{"formula": "monoclinic Mg2FeNb2O8", "sg": "No. 15", "xc": "r²SCAN", "net magnetization [Bohr magnetons per atom]": 0.31}
{"formula": "tetragonal VTaO4", "sg": "No. 115", "case": "at 2.5 GPa", "xc": "GGA-PBEsol", "net magnetization [Bohr magnetons per atom]": 0.33}
{"formula": "CaRuO2S", "sg": "P4/mmm", "xc": "GGA-PBEsol", "remark": "doubtful", "net magnetization [Bohr magnetons per atom]": 0.00}
{"formula": "Mn2CoFeGe2", "sg": "P-6m2", "xc": "GGA-PBEsol", "net magnetization [Bohr magnetons per atom]": 0.92}
{"formula": "V2Pt3SSe9", "sg": "P3m1", "case": "+0.75% shear strain between [0001] and [1-100]", "xc": "PBE+D3(BJ)", "net magnetization [Bohr magnetons per atom]": 0.17}
{"formula": "rhombohedral Fe2Pt3", "sg": "No. 166", "case": "ferromagnetic", "xc": "r2SCAN+rVV10", "net magnetization [Bohr magnetons per atom]": 1.33}
{"formula": "KCrSe2", "sg": "R-3m", "case": "+1.5% biaxial strain in the (0001) plane, other dimensions held", "expt.": "unstrained KCrSe2 (R-3m): saturation moment per atom = 0.6825 μB (in a saturating field, 2 K, vibrating-sample magnetometry)", "xc": "PW91", "net magnetization [Bohr magnetons per atom]": 0.75}
{"formula": "LiMn3O6", "sg": "Cm", "xc": "r²SCAN", "net magnetization [Bohr magnetons per atom]": 1.00}
{"formula": "rhombohedral MnCoTi2O6", "sg": "No. 146", "xc": "GGA-PBEsol", "remark": "not the ground state", "net magnetization [Bohr magnetons per atom]": 0.71}
{"formula": "L12 Fe3Ni", "case": "+0.5% [001] uniaxial strain", "xc": "WC", "net magnetization [Bohr magnetons per atom]": 1.43}
{"formula": "beta-iron monoboride", "sg": "No. 62", "case": "ferromagnetic", "expt.": "FeB (Pnma): saturation moment per atom = 0.56 μB (extrapolated to 0 K)", "xc": "LDA", "net magnetization [Bohr magnetons per atom]": 0.54}
{"formula": "manganese(II) titanate-I", "case": "under biaxial strain of -4.5% in the (0001) plane, other dimensions fixed", "xc": "AM05", "net magnetization [Bohr magnetons per atom]": 0.00}
{"formula": "orthorhombic CoNi2OF4", "sg": "No. 36", "xc": "PBE+U", "net magnetization [Bohr magnetons per atom]": 0.38}
{"formula": "hexagonal CoAg3", "sg": "No. 187", "case": "-2% equibiaxial strain in (0001)", "xc": "GGA-PBE", "net magnetization [Bohr magnetons per atom]": 0.42}
{"formula": "CoNiAl2", "sg": "P4/mmm", "xc": "LAK", "net magnetization [Bohr magnetons per atom]": 0.29}
{"formula": "spinel zinc manganite", "case": "+2.4% [001] uniaxial strain", "xc": "LDA", "remark": "not the ground state", "net magnetization [Bohr magnetons per atom]": 1.14}
{"formula": "tetragonal CrFePtNi", "sg": "No. 99", "case": "fixed MoFePtNi cell", "xc": "GGA-PBEsol", "net magnetization [Bohr magnetons per atom]": 0.94}
{"formula": "BiRuFe2O6", "sg": "R3", "xc": "MS2", "net magnetization [Bohr magnetons per atom]": 0.16}
{"formula": "tetragonal LaCrO2S", "sg": "No. 123", "xc": "r²SCAN", "remark": "not the ground state", "net magnetization [Bohr magnetons per atom]": 0.60}
{"formula": "Co2CuAs", "sg": "Pnma", "xc": "GGA-PBE", "net magnetization [Bohr magnetons per atom]": 0.00}
{"formula": "cubic Ni2CuAg", "sg": "No. 216", "xc": "GGA-PBEsol", "net magnetization [Bohr magnetons per atom]": 0.10}
{"formula": "cubic HfCo2", "sg": "No. 227", "case": "fixed TiCo2 cell", "xc": "GGA-PBE", "net magnetization [Bohr magnetons per atom]": 0.00}
{"formula": "trigonal NiAs2O6", "sg": "No. 162", "case": "-1% equibiaxial strain in (0001)", "xc": "GGA-PBE", "net magnetization [Bohr magnetons per atom]": 0.22}
{"formula": "trigonal Pd3AgCoIn", "sg": "No. 156", "xc": "SCAN", "net magnetization [Bohr magnetons per atom]": 0.35}
{"formula": "cubic Mn3Al", "sg": "No. 223", "xc": "GGA-PBEsol", "net magnetization [Bohr magnetons per atom]": 0.13}
{"formula": "PdNi2", "sg": "Immm", "xc": "GGA-PBE", "net magnetization [Bohr magnetons per atom]": 0.55}
{"formula": "monoclinic Ir2Co3Ni", "sg": "No. 12", "case": "-1.2% [001] uniaxial strain", "xc": "GGA-PBE", "net magnetization [Bohr magnetons per atom]": 0.94}
{"formula": "hexagonal ReWS4", "sg": "No. 187", "case": "fixed TaWS4 cell", "xc": "GGA-PBE", "net magnetization [Bohr magnetons per atom]": 0.08}
{"formula": "rhombohedral Fe2CoMn", "sg": "No. 160", "case": "fixed Fe2CoPt cell", "xc": "LDA", "net magnetization [Bohr magnetons per atom]": 2.28}
{"formula": "hexagonal Co5Cu", "sg": "No. 187", "case": "-3% equibiaxial strain in (0001)", "xc": "GGA-PBE", "net magnetization [Bohr magnetons per atom]": 1.31}
{"formula": "trigonal RuCoIr", "sg": "No. 156", "xc": "PW91", "remark": "not the ground state", "net magnetization [Bohr magnetons per atom]": 0.42}
{"formula": "orthorhombic Sn2SbVO6", "sg": "No. 25", "xc": "GGA-PBE", "net magnetization [Bohr magnetons per atom]": 0.07}